| Formula | Symmetry | System | Theory | Remark | Result | experimental value |
|---|---|---|---|---|---|---|
| ordered Cd0.75Hg0.25Te | R3m, no. 160 | - | r2SCANh | - | theoretical energy band gap 0.98 eV | Cd0.75Hg0.25Te (alloy, F-43m): optical gap = 1.15 eV (film, electrodeposited as x = 0.72, annealed at 300 C with Hg loss, optical absorption) |
| Sr2Y | R-3m | - | r2SCAN+SOC | - | formation energy 0.21 eV atom⁻¹ | - |
| AgAlS2 | P-4m2, no. 115 | at 1 GPa | r2SCANh | - | theoretical energy band gap 2.80 eV | AgAlS2 (I-42d) at ambient pressure: band gap = 3.13 eV (single crystal, room-temperature gap) |
| CoPt2Al4 | R-3m, no. 166 | -1.2% (0001) biaxial strain | r²SCAN | - | density of states within about 0.2 eV of the Fermi energy 0.145 states/eV per atom; total energy per atom referenced to zero strain 4.482 meV per atom; average in-plane stress (tensile positive) -4.141 GPa | - |
| 4H-SnS2 | P63mc | +1% biaxial strain in the (0001) plane | rev-vdW-DF2 | - | mean atomic volume 23.3 Å³/atom | - |
| Al2CO | R-3m, no. 166 | - | PET-OMat-S (machine-learned potential) | without LO-TO splitting | ω_max(Γ) 735 cm^-1 | - |
| Ta4AlSi | I422, no. 97 | - | WC | - | density of states within about 0.4 eV of the Fermi energy 0.618 states/eV per atom | - |
| Ti4ZnC2P | P-6m2 | - | PBEsol | - | mean atomic volume 12.8 Å³/atom | - |
| Bi2InTe4Cl | C2/m | - | MS-PBEl | doubtful: it includes the strain energy of another functional's geometry | formation energy -0.29 eV atom⁻¹ | - |
| ilmenite-type ZnSnO3 | R-3, no. 148 | -1.5% (0001) biaxial strain | PBEsol | - | theoretical direct band gap 1.606 eV | unstrained ZnSnO3 (R-3): optical gap = 3.7 eV (at an unstated temperature, by optical absorption) |
| BeCd4S5 | I-4, no. 82 | at 2 GPa | r²SCAN | - | mean atomic volume 22.0 Å³/atom | - |
| TiVGe | P4/nmm, no. 129 | +1.2% [001]/[110] shear strain | PET-MAD-S 1.6 (machine-learned potential) | - | total energy per atom referenced to zero strain 0.481 meV per atom; τ 0.853 GPa | - |
| NaLiNb2O4 | P-3m1, no. 164 | (1,1) superlattice | PET-MAD-S 1.6 (machine-learned potential) | - | Voigt–Reuss–Hill shear modulus 93.23 GPa; isotropic Young's modulus in the Voigt–Reuss–Hill (VRH) scheme 227.6 GPa; frequency of the highest optical mode at Γ in the computed cell 651.9 cm^-1; Poisson's ratio ν_H in the Hill approximation 0.221; longitudinal sound velocity v_l (polycrystalline) 6.776 km s⁻¹; aggregate shear-wave velocity V_S 4.056 km s⁻¹ | - |
| BaZn2Sn3 | P6/mmm, no. 191 | - | PBEsol | without LO-TO splitting | ω_max(Γ) 175 cm^-1 | - |
| HfZr2VN4 | I4/mmm, no. 139 | in the HfZr2NbN4 lattice | PBEsol | - | density of states within about 0.2 eV of the Fermi energy 0.446 states/eV per atom; spin polarisation in the vicinity of the Fermi level 24.45 %; maximum atom-resolved spin moment 1.448 Bohr magnetons | - |
| CaCu2O3 | Cmmm | - | PBEsol+DMFT | - | largest screened d-shell local moment in the paramagnetic phase 0.787 Bohr magnetons; maximum short-time (τ = 0) d-shell moment 0.917 Bohr magnetons | - |